Calculations on MgSb2O6 (space group P4_2/mnm) (+3% equibiaxial strain in (001), other strain components zero) with PBE0@PBE yield a theoretical band gap of 3.0 eV. Experiment gives unstrained MgSb2O6 (P42/mnm) an optical gap of 4.05 eV (the middle of three measurements from 3.86 to 4.3 eV, at an unstated temperature).